When Gd2Te5 (Cmcm) is calculated with HSE06, the computed band gap is 0.00 eV.

When Sr₃Ga₂O₆ (R3̄) is calculated with HSE06, the computed band gap is 4.42 eV.

We ran HSE06 on calcium-ferrite-type CaGa₂O₄ (Pnma) and found that its computed band gap is 5.08 eV.

When Sn₂O₃ (R3̄) is calculated with QSGW, the computed band gap is 4.56 eV.

We ran DD-RSH-CAM with spin-orbit coupling on CdZn3Se4 (P-43m) and found that its computed band gap is 2.56 eV. Experiment gives CdZn3Se4 (alloy, F-43m) a band gap of 2.46 eV (film, 15 K, photoluminescence).

When Mn₆BP (C2) is calculated with r2SCAN, the computed band gap is 0.00 eV.

When Y2AlS (Cmcm) is calculated with r2SCAN, the computed band gap is 0.00 eV.

We ran G0W0 with spin-orbit coupling on NaBa₄B₃N₆ (Im3̄m) and found that its computed band gap is 3.74 eV.

We ran r2SCAN on Mg₃PdAl₄(HPO₄)₄(PO₄)₄·8H₂O (P1) and found that its computed band gap is 2.05 eV.

When PrCu2Al (Cmcm) is calculated with r2SCAN (remark: 4f levels left out), the computed band gap is 0.00 eV.

We ran HSE06 on La₃GaSe₂ (Immm) and found that its computed band gap is 0.00 eV.

When Ca₁₂V₇TcO₃₂ (P1) is calculated with HSE06, the computed band gap is 3.02 eV.

When wurtzite ZnO (P6₃mc) is calculated with HSE06, the computed band gap is 2.53 eV. As measured, it has a band gap of 3.37 eV (wurtzite).

When Zr₃SiO (Cmcm) is calculated with r2SCAN+rVV10, the computed band gap is 0.00 eV.

When Rb₂CdSnTe₄ (I4̄2m) is calculated with evGW0, the computed band gap is 2.20 eV.

When SrGaSbO₅ (C2/c) is calculated with HSE06, the computed band gap is 4.09 eV.

When OsTe2 (Pnnm) is calculated with r2SCAN, the computed band gap is 0.75 eV.

When layered LiCrO₂ (R3̄m) is calculated with r2SCAN+rVV10, the computed band gap is 2.96 eV.

We ran DD-RSH-CAM with spin-orbit coupling on ordered Mg₀.₇₅Hg₀.₂₅Te (R3m) and found that its computed band gap is 1.73 eV.

We ran HSE06 on K₂Ag₂GeSe₄ (Fddd) and found that its computed band gap is 2.02 eV. In the lab, K2Ag2GeSe4 (orthorhombic) shows a band gap of 2.0 eV.

We ran r2SCAN on Mg2HfO4 (P4122) and found that its computed band gap is 5.58 eV.

When GaAl₃₅As₁₈P₁₈ (Pm) is calculated with r2SCANh, the computed band gap is 2.04 eV.

When CuPtAsSe₂ (Cmc2₁) is calculated with HSE06, the computed band gap is 0.00 eV.

When Tb₃₂CdPo₃₁ (Pm3̄m) is calculated with r2SCAN+rVV10 (remark: 4f levels left out), the computed band gap is 0.00 eV.